Simulation summary

GGA-PBEsol run on Hf2MnRh (space group No. 123), Fe substituting for Mn, 1 out of 8 finished: substitutional energy = -0.1 eV
GGA-PBEsol run on La2RhIn8 (space group No. 123) finished: unit-cell parameter a = 4.674 angstrom, lattice parameter c = 12.29 angstrom; vs experiment: a = 4.691, c = 12.3 Å (powder X-ray diffraction of In-flux-grown crystals)
HSE06 hybrid DFT run on LiLaPtSn (space group No. 216) finished: calculated largest Eg near the Fermi energy = 0.883 eV, calculated energy gap between occupied and unoccupied states = 0.883 eV
r2SCAN meta-GGA run on MoP2 (space group No. 36), Pd substituting for Mo, 1 out of 12 finished: substitutional energy = 2.3 eV
r2SCAN+SOC run on AgCu3Al6 (space group P3m1) finished: DOS within ~0.4 eV of EF = 0.249 states/eV per atom
r2SCAN meta-GGA run on Hf2Nb2VC5 (space group No. 166), neutral C vacancy defect (next to 6 Hf), periodic cell with 40 atoms finished: DOS within ~0.4 eV of EF = 0.365 states/eV per atom
HSE06 hybrid DFT run on Ru2Rh3CoAl6 (space group No. 139), neutral antisite Ru on the Al sublattice (next to 4 Rh and 4 Ru), periodic cell with 24 atoms finished: DOS within ~0.4 eV of EF = 0.208 states/eV per atom, spin polarization ratio near the Fermi energy = 1.30 %, largest single-site spin moment (m_max) = 1.690 μ_B
PBEsol+DMFT run on Co2PdPtNi5 (space group No. 8) finished: largest lasting magnetic moment of any d shell in the paramagnetic regime = 1.551 μ_B, maximum short-time (τ = 0) d-shell moment = 1.864 μ_B, quasi-particle mass in units of the bare band mass = 3.455